Computed values

According to r2SCAN, the (112) surface of MnFePd6 (space group #123) has a work function of 4.79 eV.

At the PBEsol level, Fe3Sn2 (space group #166) shows a largest atomic moment of 2.07 μB, a magnetisation of 0.90 T, a size of the spin polarisation at Fermi level of 26 % and a lead of parallel spins over the best other order of 13 meV per magnetic atom. When it is measured, the ordered moment is 2.02 μB (rhombohedral, for Fe, 4.2 K) and the net moment is 1.26 μB/atom (roughly, at 5 K, by magnetometry, on a single crystal).

At the r2SCAN level, the (100) surface of cubic SrNbO3 shows a work function of 2.50 eV.

At the HSE06 level, SrGeTeO6 (space group #149) shows a theoretical least direct gap of 5.32 eV.

At the r2SCAN level, the (001) surface of TaMn2B4 (space group #71) shows a work function of 3.40 eV.

At the r2SCAN, Reuss's bound at 300 K level, cubic Laves phase CaNi2 shows a Reuss bulk modulus at 300 K by r2SCAN of 93.7 GPa.

At the r2SCAN level, the (10-11) surface of CaAl2Si2-type BaMg2As2 shows a surface energy of 0.49 J/m².

At the r2SCAN level, the (51-1) surface of YAu3Ga2 (space group C2/m) shows a work function of 4.26 eV.

At the r2SCAN level, CaF2-type PtGa2 shows a formation energy of -0.63 eV per atom.

According to r2SCAN, the (0001) surface of Zr5AlSn3 (space group #193) has a surface energy of 1.70 J/m².

At the OFR2 level, PaCo3 (space group Pm-3m) shows a theoretical band gap of 0.00 eV.

At the r2SCAN level, the (121) surface of Fe2NiB (space group #62) shows a work function of 4.55 eV.